Computed values

rhombohedral intermetallic CaLaIr3Rh [#166]; PET-MAD-S 1.6 (machine-learned potential); volume per atom: 18.4 Å^3/atom
Ca2NiPdO6 [R3]; r2SCAN; volume per atom: 11.9 Å^3/atom
monoclinic C13H10N4O5 [#5], -3% (010) biaxial strain; rVV10; volume per atom: 9.3 Å^3/atom [measured: unstrained C13H10N4O5 (C2): volume = 9.89 Å³/atom (120 K, diffraction)]
orthorhombic MgHf4N5 (magnesium hafnium nitride) [#71]; r2SCAN; volume per atom: 11.4 Å^3/atom